First-principles data

[PBE] monoclinic Sc2InGa3N6 [#8]: calculated Eg^dir = 1.272 eV
[SevenNet-0 (machine-learned potential)] rhombohedral LiInSn2O6 [#146] (remark: without LO-TO splitting): highest Γ-point phonon frequency = 596 cm-1
[MACE-MPA-0 (machine-learned potential)] CuBiS2 [Pnma]: average volume per atom = 22.6 A^3/atom [expt.: volume 21.85 Å³/atom (diffraction)]
[PBEsol] orthorhombic HfTa2ZrSi4 [#25], +3% biaxial strain in the (001) plane, other dimensions held: D(E) averaged from about 0.2 eV below to about 0.2 eV above EF = 0.447 states/eV per atom